{"formula": "AlNbO4", "sg": "Cmmm", "xc": "r2SCAN meta-GGA", "volume per atom [Å³/atom]": 10.3}
{"formula": "tetragonal B3N2P", "sg": "I-4m2, No. 119", "xc": "DFT-LDA", "electron effective mass [m0]": 0.42}
{"formula": "HfTiPd2W2", "sg": "Imm2", "case": "+1.5% uniaxial strain along [010]", "xc": "r2SCAN meta-GGA", "remark": "without LO-TO splitting", "highest-frequency Γ mode without LO–TO splitting [cm-1]": 282}
{"formula": "orthorhombic Mg5CdS3Se3", "sg": "Pmm2, No. 25", "xc": "GGA-PBEsol", "formation energy per atom [eV atom⁻¹]": -1.22}
{"formula": "hexagonal Mg2CoSn", "sg": "P63/mmc, No. 194", "case": "+2% uniaxial strain along [11-20], other dimensions held", "xc": "HSE06 hybrid DFT", "DOS within ~0.2 eV of EF [states/eV per atom]": 0.417, "strain-induced change in total energy [meV atom⁻¹]": 3.449, "uniaxial stress (tension positive) [GPa]": 3.043}
{"formula": "triclinic AgTeO", "sg": "P1, No. 1", "xc": "r2SCAN meta-GGA", "computed smallest direct gap [eV]": 1.649}
{"formula": "TaReSi", "sg": "P-62m", "xc": "GGA-PBEsol", "ab-plane electron-phonon resistivity at 300 K [μΩ cm]": 251.3, "phonon-induced electrical resistivity in the c direction at 300 K [μΩ cm]": 91.85, "electron-phonon coupling strength λ": 1.693, "300 K electron mean free path [nm]": 1.502, "measured": "TaReSi (orthorhombic TiFeSi type, Ima2): electron–phonon coupling constant = 0.63 (ceramic, by McMillan's formula, specific heat and Tc)"}
{"formula": "MAX-phase Ti2GaN", "xc": "WC", "remark": "doubtful: it includes the strain energy of another functional's geometry", "formation energy per atom [eV atom⁻¹]": -1.35}
{"formula": "tetragonal AlBP2", "sg": "P-4m2, No. 115", "xc": "HSE06 hybrid DFT", "computed smallest direct gap [eV]": 1.291}
{"formula": "hexagonal TaNiAl", "sg": "P-6m2, No. 187", "xc": "DFT-LDA", "computed Eg [eV]": 0.00}
{"formula": "LiIn2BiS2", "sg": "I-4m2", "xc": "PET-OMat-S (machine-learned potential)", "remark": "metallic, and in good metals electrons carry most of the heat; the lattice part leaves out scattering by electrons, so may be too high", "lowest Γ-point phonon frequency excluding acoustic modes (imaginary reported as negative) [cm-1]": 22.52, "κl,avg (300 K) [W/(m K)]": 1.887, "κph(300 K) perpendicular to the c axis [W/(m K)]": 2.439, "directionally averaged lattice thermal conductivity at 300 K without isotope scattering [W/(m K)]": 1.888}
{"formula": "Rb2PbSe2O8", "sg": "R-3m", "xc": "GGA-PBEsol", "formation energy per atom [eV atom⁻¹]": -1.26}
{"formula": "orthorhombic WMoRuPt", "sg": "Ama2, No. 40", "case": "on the lattice of NbMoRuPt", "xc": "HSE06 hybrid DFT", "DOS within ~0.2 eV of EF [states/eV per atom]": 0.437}
{"formula": "tetragonal Sc4MoAl3", "sg": "I4/mmm, No. 139", "xc": "GGA-PBEsol", "formation energy per atom [eV atom⁻¹]": -0.37}
{"formula": "ZnAl2O4 spinel", "sg": "Fd-3m, No. 227", "case": "-2.25% uniaxial strain along [110], other dimensions held", "xc": "DFT-LDA", "strain-induced change in total energy [meV atom⁻¹]": 6.177, "uniaxial stress (tension positive) [GPa]": -9.179}
{"formula": "tetragonal Ba3Ti2S7", "sg": "I4/mmm, No. 139", "case": "at 2 GPa", "xc": "PET-OMAD-S (machine-learned potential)", "remark": "without LO-TO splitting", "highest-frequency Γ mode without LO–TO splitting [cm-1]": 347}